Calculated properties

MgO4Zn3 (P3m1) was studied in DFT-PBE, where its V/N equals 12.3 Å³/atom.
AlGaN2O8 (C2) (+0.8% isotropic strain within the (001) plane) was studied in DFT-PBE, where its maximum first-shell bond length around gallium equals 1.928 Å and its lattice strain perpendicular to the (001) planes equals -0.586 %.
Within PBE+U, B4Co3DyO12 (R32) is found to have a lattice parameter along the a axis of 9.345 Å and a unit cell dimension c of 7.318 Å.
BaGePPd2 (P4mm) was studied in DFT-PBEsol (remark: doubtful), where its average Ge-site bond length (5 nearest neighbors) equals 2.557 Å.
Within PET-OMat-S+D3(BJ) (machine-learned potential), rhombohedral Bi2Se3 (R-3m) is found to have a V/N of 28.3 Å³/atom. As measured, it has a volume of 28.38 Å³/atom (diffraction).
Hg2Si2Sr (Imm2) (-2.4% isotropic strain within the (001) plane) was studied in DFT-PBE, where its calculated bandgap equals 0.00 eV.
2H-SeZn was studied in PW91, where its V/N equals 23.4 Å³/atom. As measured, it has a volume of 22.39 Å³/atom (diffraction).
CsAlSe2 (Fd-3m) was studied in DFT-PBEsol, where its mass density equals 3.458 g/cm3, its avg. NN distance rNN equals 2.843 Å, its lattice parameter along the a axis equals 10.69 Å and its average Se-site bond length (2 nearest neighbors) equals 2.314 Å.
Within DFT (r2SCAN), Na3PtMnO4 (Cmcm) is found to have a net magnetic moment μ of 0.00 Bohr magnetons per atom.
Ge2PbSi (P3m1) (-3% biaxial strain in (11-20), no Poisson relaxation) was studied in r²SCAN+D3(BJ), where its calculated bandgap equals 0.00 eV.
A sheet of MoTe2 (+4.5% uniaxial strain in its plane, at right angles to a shortest lattice vector, other dimensions held) was studied in DFT (LDA), where its E_vac − E_CBM equals 4.19 eV.
AgLaNb2O7 (I-4m2) was studied in DFT-PBEsol, where its V/N equals 14.4 Å³/atom. As measured, AgLaNb2O7 (I41/acd) has a volume of 14.63 Å³/atom (diffraction).
CNSn2Zr4 (P-3m1) was studied in PET-OMat-S (machine-learned potential), where its formation enthalpy equals -1.01 eV/atom.
Within DFT (r2SCAN), K3Li3Bi2 (P-6m2) is found to have a mass density of 3.361 g/cm3, an avg. NN distance rNN of 3.229 Å, a lattice parameter along the a axis of 5.614 Å, a unit cell dimension c of 10.06 Å and an average first-shell bond length around the Li site of 3.438 Å.
A sheet of MoS4W (+0.5% in-plane biaxial strain) was studied in GFN1-xTB (tight binding), where its lowest optical-branch frequency at the BZ center (negative for an imaginary mode) equals 114.8 cm-1.
Within PET-OMat-S (machine-learned potential), CoMoTi (Ima2) (+2.4% isotropic strain within the (100) plane) is found to have a V/N of 14.5 Å³/atom.